Calculated properties

optB88-vdW run on MgMoN2 (P63/mmc), -1.5% biaxial strain in the (10-10) plane finished: cell volume per atom = 10 A^3/atom [measured: unstrained MgMoN2 (P63/mmc): volume = 9.68 Å³/atom (298 K, diffraction)]
r²SCAN+rVV10 run on orthorhombic PdNiV₈ (Cmmm) finished: cell volume per atom = 13 A^3/atom
DFT-HSE06 run on cubic GaCoMn₂ (F-43m), +2.4% biaxial strain in the (001) plane finished: cell volume per atom = 14 A^3/atom
SCAN run on hexagonal AlGa₂Zr₆ (P-62m) finished: cell volume per atom = 21 A^3/atom
DFT-HSE06 run on orthorhombic NbTiSiGe (Pmm2) (remark: doubtful) finished: cell volume per atom = 16 A^3/atom
SevenNet-0 (machine-learned potential) run on Hg3Zn2Se2Te3 (Imm2) finished: cell volume per atom = 31 A^3/atom
PET-OMat-S (machine-learned potential) run on hexagonal AlAuV₄C₂ (P-6m2) finished: cell volume per atom = 12 A^3/atom
SCAN run on Sc2RuGa (P4/mmm), at 1.5 GPa finished: cell volume per atom = 17 A^3/atom
DFT-r2SCAN run on tetragonal Rh₂Pt₅Ni (I4/mmm) finished: cell volume per atom = 14 A^3/atom
rVV10 run on HfPt3S3Se5 (Pm) finished: cell volume per atom = 22 A^3/atom
MACE-MPA-0 (machine-learned potential) run on monoclinic InKSiGeO₆ (C2) finished: cell volume per atom = 13 A^3/atom
DFT-PBEsol run on rhombohedral ZnHgCd₂Se₄ (R3m) finished: cell volume per atom = 27 A^3/atom